Calculated properties

Q: What does WC give for CsCl-type BaSe?
A: The cell volume per atom is 30.4 Å³ per atom.
Measurements on BaSe (Fm-3m) find a volume of 35.94 Å³/atom (diffraction).